DFT results

At the PET-OMat-S (machine-learned potential) level, MnHg3 (space group P4/mmm) shows a volume of 21 Å^3/atom.

At the r2SCAN+rVV10 level, tin monoxide (space group Cmce) shows a volume of 18 Å^3/atom. Experiment gives SnO (P4/nmm) a volume of 17.48 Å³/atom (diffraction).

According to PET-OMAD-S (machine-learned potential), ordered Sn$_{0.5}$Ge$_{0.5}$ (space group Imm2) has a volume of 28 Å^3/atom.

According to MACE-MPA-0 (machine-learned potential), Cd2InAl3O8 (space group Cm) (+4.5% biaxial strain in the (001) plane) has a volume of 12 Å^3/atom.

At the PBEsol+D3(BJ) level, enargite Cu$_3$AsS$_4$ (biaxial ε$_∥$ = +0.8%, (001) plane) shows a volume of 18 Å^3/atom. In experiments on unstrained Cu3AsS4 (Pmn21), the volume is 18.27 Å³/atom (diffraction).

At the PBEsol level, ordered Hf$_{0.75}$Zr$_{0.25}$O$_2$ (space group Amm2) (biaxial ε$_∥$ = +1.6%, (100) plane) shows a volume of 11 Å^3/atom.

At the PBEsol level, Ga1 In2 O6 Sc1 (space group R3) shows a volume of 12 Å^3/atom.

According to MS2, Li2PbPBi (space group P4mm) has a volume of 24 Å^3/atom.

According to PBE, C2 K2 Pt1 (space group P-3m1) has a volume of 25 Å^3/atom.

According to GFN1-xTB (tight binding), Pd (space group Fm-3m) has a volume of 16 Å^3/atom. In the lab, Pd (Fm-3m) shows a volume of 14.71 Å³/atom (diffraction).

According to vdW-DF-cx, Bi3 Sb1 Te6 (space group R3m) has a volume of 34 Å^3/atom.

At the PBEsol level, O5 Ta1 V1 (space group Cmcm) shows a volume of 16 Å^3/atom. Measurements on O5 Ta1 V1 (Pnma) find a volume of 16.19 Å³/atom (diffraction).

According to PBEsol, Al2 O6 Pb1 Sn1 (space group I-42m) (10 GPa) has a volume of 10 Å^3/atom.

According to GFN1-xTB (tight binding), HfTi3N4 (space group P4/mmm) (+1% biaxial strain in the (001) plane) has a volume of 10 Å^3/atom.

At the PBE level, O6 Pb2 Sb1 Ta1 (space group P4/mmm) (8 GPa) shows a volume of 14 Å^3/atom.

At the PBE+D3(BJ) level, Cu1 O2 Sn1 (space group P4mm) (uniaxial [100] strain of -3%) shows a volume of 15 Å^3/atom.

According to PET-OMat-S (machine-learned potential), In5 N2 Sb3 (space group R3m) has a volume of 27 Å^3/atom.

According to PBEsol, lonsdaleite germanium (uniaxial [11-20] strain of +1.6%) has a volume of 23 Å^3/atom. Experiment gives unstrained Ge (Fd-3m) a volume of 22.64 Å³/atom (298 K, diffraction).

At the r²SCAN level, lithium aluminate (space group P3m1) shows a volume of 10 Å^3/atom. As measured, LiAlO2 (P41212) has a volume of 10.43 Å³/atom (345 K, diffraction).

According to PBEsol, ordered Ga$_{0.75}$Al$_{0.25}$As (space group Cm) (biaxial ε$_∥$ = -1%, (001) plane) has a volume of 22 Å^3/atom.

According to PBEsol, Ag3 As1 Cd3 P2 (space group P-6) has a volume of 19 Å^3/atom.

At the PBEsol level, ordered Hf$_{0.5}$Zr$_{0.5}$Si$_{0.5}$Ge$_{0.5}$ (space group Pm) (biaxial ε$_∥$ = +2%, (001) plane) shows a volume of 18 Å^3/atom.

At the r²SCAN level, Al3 B1 N6 Sc2 (space group Cm) shows a volume of 11 Å^3/atom.

At the MACE-MPA-0+D3(BJ) (machine-learned potential) level, ordered In$_{0.75}$Al$_{0.25}$Sb$_{0.5}$As$_{0.5}$ (space group C2) (biaxial ε$_∥$ = +1.6%, (100) plane) shows a volume of 30 Å^3/atom.

At the PET-OMat-S (machine-learned potential) level, As2 H2 O10 Pb1 Ru2 (space group C2/m) (remark: not the ground state) shows a volume of 12 Å^3/atom.

At the MACE-MPA-0 (machine-learned potential) level, C5 Hf4 W1 (space group R-3m) (biaxial ε$_∥$ = +1%, (0001) plane) shows a volume of 12 Å^3/atom.

At the Tersoff (force field) level, ordered Si$_{0.5}$Ge$_{0.5}$ (space group Cm) (biaxial ε$_∥$ = -3%, (010) plane) shows a volume of 20 Å^3/atom.

At the PET-OMat-S (machine-learned potential) level, Ge1 Pt2 (space group P6$_3$/mmc) shows a volume of 16 Å^3/atom.

At the r²SCAN level, C15 CaPd$_2$ shows a volume of 19 Å^3/atom.

According to PET-OMat-S (machine-learned potential), ordered CdS$_{0.25}$Se$_{0.75}$ (space group P4/mmm) has a volume of 23 Å^3/atom.

According to PBEsol, ordered Si$_{0.75}$Ge$_{0.25}$O$_2$ (space group R-3) (biaxial ε$_∥$ = +1.5%, (0001) plane) has a volume of 8 Å^3/atom.

According to PBEsol, ordered In$_{0.5}$Ga$_{0.5}$P$_{0.5}$As$_{0.5}$ (space group P-4m2) (biaxial ε$_∥$ = +0.75%, (001) plane) has a volume of 24 Å^3/atom.